First-principles data

When the thallium manganese tin fluoride Tl4MnSnF12 (R-3m) (under 6 GPa pressure) is calculated with HSE06, the max. atomic spin moment ms is 2.845 μB.
We ran PBEsol+U+SOC on the beryllium manganese oxide BeMnO2 (I-42d) (remark: not the ground state) and found that its max. atomic spin moment ms is 4.548 μB and its largest magnitude of the atomic orbital moment μL is 0.000 μB.
We ran HSE06 on the hafnium manganese chromium oxide HfMnCrO6 (P312) and found that its max. atomic spin moment ms is 2.926 μB.
We ran MS1 on F6Ge2Ni (C2/m) and found that its max. atomic spin moment ms is 1.779 μB.
When AsGdO2S (Cm) is calculated with SCAN0, the max. atomic spin moment ms is 6.869 μB.
When CrZn (P4/nmm) (spins up-down-up-down) is calculated with rMS-RPBEl, the max. atomic spin moment ms is 0.000 μB.
When the potassium lanthanum ruthenium oxide KLaRu2O6 (C2/m) is calculated with r²SCAN, the max. atomic spin moment ms is 1.321 μB.
We ran SCAN on CrVO4-type O4PV (Cmcm) (↑↓↑↓ spin order) and found that its max. atomic spin moment ms is 1.833 μB and its relative energy (FM start = 0) is -26.66 meV per V atom. In the lab, O4PV (Cmcm) shows an ordered moment of 0.8 μB (for V, 2 K, neutron powder diffraction).
When the cesium potassium vanadium bromide Cs2KVBr6 (Fm-3m) (AFM, alternating (001) planes) is calculated with PBEsol, the max. atomic spin moment ms is 1.861 μB and the relative energy vs. FM start is 18.72 meV per V atom.
When H2NiO2 (P-3m1) is calculated with LDA, the max. atomic spin moment ms is 1.555 μB. As measured, it has an ordered moment of 2 μB (beta, brucite type, powder, for Ni, neutron diffraction).
When the nickel aluminum chloride NiAlCl6 (C2/m) (+4.5% biaxial strain parallel to (100), zero out-of-plane strain) is calculated with r²SCAN+rVV10, the max. atomic spin moment ms is 0.898 μB, the E_strain is 23.49 meV/atom and the half-trace of the in-plane stress tensor (compression negative) is 3.871 GPa.
We ran PBE+U on RbVSiO4 (Pna21) and found that its max. atomic spin moment ms is 1.870 μB.